{"compound": "Hf3ZrC3N", "space_group": "R3m", "method": "r²SCAN", "formation energy per atom [eV atom⁻¹]": -1.33}
{"compound": "Lu16O23", "space_group": "P1", "method": "r²SCAN", "formation energy per atom [eV atom⁻¹]": -3.78}
{"compound": "Ni2Ga2Sb", "space_group": "P3m1", "method": "r²SCAN", "formation energy per atom [eV atom⁻¹]": -0.19}
{"compound": "Ti17Ir18Sn", "space_group": "P4/mmm", "method": "GGA-PBEsol", "formation energy per atom [eV atom⁻¹]": -0.82}
{"compound": "kesterite CZTS", "measured": "formation enthalpy -467.6 kJ/mol", "method": "r²SCAN", "formation energy per atom [eV atom⁻¹]": -0.57}
{"compound": "Cs2GaAlTe4", "space_group": "C2", "method": "HSEsol", "formation energy per atom [eV atom⁻¹]": -0.90}
{"compound": "Mg6In2N", "space_group": "P4/mmm", "method": "r²SCAN", "formation energy per atom [eV atom⁻¹]": -0.31}
{"compound": "Pb2Sb3O9Br", "space_group": "P-3", "method": "r2SCAN+rVV10", "formation energy per atom [eV atom⁻¹]": -1.52}
{"compound": "CsAcTe2", "space_group": "Fd-3m", "method": "r2SCAN+rVV10", "formation energy per atom [eV atom⁻¹]": -1.75}
{"compound": "Y3CuSiS7", "space_group": "P63", "method": "HSE", "formation energy per atom [eV atom⁻¹]": -1.72}
{"compound": "Cd2HfO4", "space_group": "P4122", "method": "r²SCAN", "formation energy per atom [eV atom⁻¹]": -2.31}
{"compound": "YBi2O4Cl", "space_group": "P4/mmm", "method": "HSE", "formation energy per atom [eV atom⁻¹]": -2.06}